NaLiCoBr4 (I-4)
functional: r2SCAN+U+rVV10 shifted to the HSE06 gap
onset of direct absorption at 1 per μm: 4.40 eV
computed onset above band gap: 0.31 eV
onset of direct absorption at 10 per μm: 4.46 eV
direct absorption at 589 nm: 0.00 per μm
efficiency of an ideal solar cell 0.5 μm thick by direct absorption: 0.0 %

AgCuCd$_2$F$_8$ (P$\bar{1}$)
functional: r2SCAN+U
net magnetic moment: 0.00 μB per atom

3R-tungsten disulphide
functional: r2SCAN+rVV10
gap slope with pressure: -97.9 meV/GPa
computed gap slope with log volume: 3.85 eV
computed least direct gap slope with log volume: -1.05 eV
hydrostatic bulk modulus: 39.3 GPa
observed: WS2 (P63/mmc): bulk modulus = 61 GPa

ZrCo$_4$Ga (F$\bar{4}$3m)
functional: r2SCAN
mean Bader basin volume (Zr): 13.1 Å³
mean Bader basin volume (Co): 12.7 Å³
mean Bader basin volume (Ga): 15.0 Å³

La$_{12}$Ni$_6$Sn (Im$\bar{3}$)
functional: r2SCAN
permittivity at 633 nm (ε1): -3.5
permittivity at 633 nm (ε2): 17

Sn2TaS2 (P63/mmc)
functional: r2SCAN+rVV10
states at Fermi level with spin-orbit coupling: 0.44 per eV per atom

Mg$_2$NiZn$_2$ (Ibam)
functional: r2SCAN
permittivity at 633 nm (ε1): -17
permittivity at 633 nm (ε2): 21

Pt$_6$AlGe (I$\bar{4}$2m)
functional: r2SCAN
permittivity at 633 nm (ε1): 5.9
permittivity at 633 nm (ε2): 30

NaTm(SeO$_4$)$_2$ (P$\bar{1}$)
functional: r2SCAN
electron density of states mass: 0.56 m_e
effective density of conduction states at 300 K: 1.1e+19 per cm³
distance to the next conduction band: 1.07 eV
hole mass: 5.5 m_e
hole density of states mass: 7.7 m_e
effective density of valence states at 300 K: 5.4e+20 per cm³

FeNiRh$_2$ (P4/mmm)
functional: r2SCAN
remark: metallic, and in good metals electrons carry most of the heat
bulk over shear modulus: 2.35
longitudinal sound speed: 5.66 km/s
transverse sound speed: 2.95 km/s
mean sound speed: 3.30 km/s
Debye temperature: 420 K
minimum lattice thermal conductivity: 1.2 W/(m K)

ScZnGa5 (P4/mmm)
functional: r2SCAN
plasma frequency: 6.40 eV
rms Fermi velocity: 9.52 ×10⁵ m/s
resistivity times mean free path: 12.4 ×10⁻¹⁶ Ω m²
lowest plasma frequency: 6.24 eV
highest plasma frequency: 6.48 eV
resistivity times mean free path along best axis: 11.9 ×10⁻¹⁶ Ω m²

Y2Rh3AuGe4 (P-4m2)
functional: r2SCAN
net magnetic moment: 0.02 μB per atom

Sr$_6$PdPt (Amm2)
functional: r2SCAN+rVV10
elastic constant (C44): 13.8 GPa
elastic constant (C55): 8.0 GPa
elastic constant (C66): 14.8 GPa

Y4CoTe (Pnma)
functional: r2SCAN
log moment slope with log volume: 1.55
hydrostatic bulk modulus: 54.2 GPa

Sr$_2$Pt$_3$O$_8$ (R$\bar{3}$m)
functional: r2SCAN
elastic constant (C11): 227 GPa
elastic constant (C12): 115 GPa
elastic constant (C13): 85.0 GPa
elastic constant (C33): 152 GPa
elastic constant (C44): 29.2 GPa
elastic constant (C14): -10.2 GPa

Y$_4$Ni$_3$Al (Pmm2)
functional: r2SCAN
remark: metallic, and in good metals electrons carry most of the heat
bulk over shear modulus: 3.09
longitudinal sound speed: 4.38 km/s
transverse sound speed: 2.08 km/s
mean sound speed: 2.35 km/s
Debye temperature: 252 K
minimum lattice thermal conductivity: 0.62 W/(m K)

C$_{16}$H$_{13}$N$_3$O$_3$ (R3)
functional: r2SCAN+rVV10
nearest neighbours (C–H): 1.08 Å
nearest neighbours (C–O): 1.24 Å
nearest neighbours (C–N): 1.36 Å

CaGeWO$_6$ (P$\bar{3}$1c)
functional: r2SCAN
electrons per atom (filled shells, Ge 4s): 0.6
band centre from the valence band top (filled shells, Ge 4s): -6.78 eV
electrons per atom (filled shells, Ge 4p): 0.9
band centre from the valence band top (filled shells, Ge 4p): -4.19 eV
electrons per atom (filled shells, W 5d): 3.0
band centre from the valence band top (filled shells, W 5d): -3.86 eV

AlTaO4 (I41md)
functional: r2SCAN
volume: 10.3 Å³ per atom
observed: AlTaO4 (C2/m): volume = 11.73 Å³/atom (diffraction)

Sr$_2$MgFeO$_6$ (Fm$\bar{3}$m)
functional: r2SCAN+U
bulk modulus: 140 GPa

CeH2Cl6 (C2/c)
functional: HSE06
computed least direct gap: 2.70 eV
computed band gap with spin-orbit coupling: 2.58 eV
computed least direct gap with spin-orbit coupling: 2.58 eV

Ag$_4$AuZn$_8$ (Pmm2)
functional: r2SCAN
mean Bader charge (Ag): -0.23 e
mean Bader charge (Au): -0.61 e
mean Bader charge (Zn): 0.19 e

Sc$_3$IrIn$_2$ (Cmmm)
functional: r2SCAN
volume: 20.4 Å³ per atom

Y2MgPt3Ga4 (P-4m2)
functional: r2SCAN
mean Bader charge (Y): 1.80 e
mean Bader charge (Mg): 1.55 e
mean Bader charge (Pt): -1.73 e
mean Bader charge (Ga): 0.01 e